cubic IrPSe [P213, #198] by rev-vdW-DF2 → density 10.05 g/cm³, energy above competing phases 15 meV/atom; vs experimental value: density = 10.3 g/cm³ (pyrite type, 298 K, ordered, X-ray density)
tetragonal RhNiAs [P4/nmm, #129] by DFT-PBE → volume 13.4 Å³ per atom; vs experimental value: volume = 13.05 Å³/atom (diffraction)
rhombohedral Zn2Ni5Ce2 [R-3m, #166] by DFT-PBE → theoretical band gap 0.00 eV
trigonal SnAs2 [P-3m1, #164] by DFT (r2SCAN) → formation energy 0.12 eV per atom
cubic Co4Na3Ge4 [I-43m, #217] by a learned potential, on a structure that the potential relaxed and DFT didn't → volume by a learned potential, on a structure that it relaxed and DFT didn't 16.88 Å³ per atom, formation energy by a learned potential, on a structure that it relaxed and DFT didn't -0.131 eV per atom, energy above rivals by a learned potential, on a structure that it relaxed and DFT didn't 35 meV per atom
tetragonal SnMgSe3 [P42/mnm, #136] by r²SCAN+rVV10 → volume 29.7 Å³ per atom
orthorhombic VBO3 (vanadium borate) [Pnma, #62] by DFT-PBE → magnetic moment 0.40 μB per atom; vs experimental value: VBO3 (R-3c): saturation moment per atom = 0.362 μB (single crystal, static magnetisation)
tetragonal TiMn2O6 [P42/mnm, #136] by r²SCAN+U → volume 9.7 Å³ per atom
thiospinel V2CuS4 by DFT (r2SCAN) → formation energy -1.00 eV per atom
Zr3Rh4Ge4 [Immm] by DFT (r2SCAN) → formation energy -0.90 eV per atom
tetragonal SnFe2S4 [I4, #79] by DFT (r2SCAN) → largest atomic moment 3.25 μB, magnetisation 0.00 T
RbTaO2(SeO4) [P21/m] by hybrid DFT (HSE06) → theoretical least direct gap 5.16 eV
MgCdSe2 [Pna21] by DFT (r2SCAN) → volume 27.5 Å³ per atom
cubic ReMnRa2O6 [Fm-3m, #225] by DFT (r2SCAN) → formation energy -2.42 eV per atom
Li2PO2N [Cmc21] by DD-r²SCANH → excess of the least direct gap over the band gap by DD-r2SCANH 0.03 eV
YB2C [Pbam], temperature: 3200 by PET-MAD, by classical dynamics at 300 K → linear thermal expansion at 300 K in dynamics under a universal potential 8.0 10⁻⁶/K
orthorhombic MnLi2S2 [I212121, #24] by DFT (r2SCAN) → energy above competing phases 28 meV/atom
rhombohedral WCl3 (tungsten(III) chloride) [R-3, #148] by r²SCAN+rVV10 → volume 21.7 Å³ per atom
monoclinic Zr3Lu2O9 [C2, #5] by DFT (r2SCAN) → density 7.42 g/cm³, energy above competing phases 32 meV/atom, cohesive energy 7.43 eV/atom
alpha-quartz SiO2 [P3121] by hybrid DFT (HSE06) → theoretical least direct gap 8.08 eV; vs experimental value: SiO2 (P42/mnm): optical gap = 8.75 eV (single crystal, 290 K, optical absorption threshold)
scheelite-type PbWO4 [I41/a] by DFT-PBE → magnetic moment 0.00 μB per atom
orthorhombic Fe2OCl4 [Cmc21, #36] by r²SCAN+U+rVV10 → density 2.94 g/cm³, energy above competing phases 79 meV/atom
ZnMnI4 [P-42c] by r²SCAN+U+rVV10 → volume 37.4 Å³ per atom
rhombohedral IrLiTe2 [R-3m, #166] by DFT (r2SCAN) → volume 23.4 Å³ per atom